DFT results

When Fe3C2 (Cmcm) is calculated with HISS (remark: doubtful: the cell isn't fully relaxed), the calculated E_g is 0.00 eV.
When Ba3Ti2O7 (Imm2) (-1% biaxial strain in the (010) plane) is calculated with GGA-PBEsol, the calculated E_g is 1.97 eV.
We ran vdW-DF3-opt1 on Ni2AgCu3 (P4/mmm) and found that its calculated E_g is 0.00 eV.
When AgZrBi2Te4 (P2/m) (at 2 GPa) is calculated with r²SCAN, the calculated E_g is 0.00 eV.
When WC-type molybdenum phosphide (+2% (11-20) biaxial strain, out-of-plane dimension fixed) is calculated with LDA, the calculated E_g is 0.00 eV. Experiment gives unstrained MoP (P-6m2) a band gap of 0 eV (a metal, no gap).
When Hf6NO (P-3) is calculated with HSE06, the calculated E_g is 0.00 eV.
When BaSeCl (C2/m) (at the lattice parameters of BaSCl) is calculated with r2SCAN+rVV10, the calculated E_g is 2.09 eV.
When zinc gallate spinel (uniaxial strain ∥ [001]: +1.6%) is calculated with GGA-PBEsol, the calculated E_g is 2.47 eV.
When C2H2N6O4 (P21/c) (at 4.5 gigapascals) is calculated with DD-RSH-CAM, the calculated E_g is 6.68 eV.
We ran r2SCAN50 on Ag2ZnSnS4 (silver zinc tin sulfide) (Fmm2) and found that its calculated E_g is 3.88 eV.
We ran r²SCAN on Ti2CoAl5 (C2/m) and found that its calculated E_g is 0.00 eV.
When Al5PAs3Sb (Imm2) (on the lattice of Ga5PAs3Sb) is calculated with HSE06, the calculated E_g is 1.72 eV.
When C8H26Al2N4 (P-1) (at 4.5 GPa) is calculated with r2SCAN+D3(BJ), the calculated E_g is 4.27 eV.
When C2H12Ga2N2 (P21/c) (at 4 gigapascals) is calculated with LDA, the calculated E_g is 4.23 eV.
We ran GGA-PBEsol on Ru2Co3Si10 (R-3m) (at 2.5 gigapascals) and found that its calculated E_g is 0.00 eV.
When CsPtF6 (R-3m) (uniaxial strain ∥ [1-100]: -2%) is calculated with v2-sregTM, the calculated E_g is 0.00 eV.
When ScTiHf2Pd12 (I4/mmm) (uniaxial strain ∥ [100]: -1%) is calculated with HSE06, the calculated E_g is 0.00 eV.
When V2FeIr3 (Cmmm) is calculated with AM05 (remark: doubtful), the calculated E_g is 0.00 eV.
When CsNa2CdF5 (Immm) is calculated with r²SCAN, the calculated E_g is 5.02 eV.
We ran M06-SX on Y2Pt4PbGa (P-3m1) and found that its calculated E_g is 0.00 eV.
We ran SG4 on Zr2MoGe2 (P4/mbm) and found that its calculated E_g is 0.00 eV.
We ran HSEsol on chalcopyrite cadmium tin phosphide (+1.5% (001) biaxial strain) and found that its calculated E_g is 0.96 eV. In the lab, unstrained CdSnP2 (chalcopyrite, I-42d) shows a band gap of 1.17 eV.
When CaZn2O3 (Immm) (at 5 GPa) is calculated with GGA-PBEsol, the calculated E_g is 1.29 eV.
We ran HSE12s+SOC on Ba2ZnAl (Imm2) and found that its calculated E_g is 0.00 eV.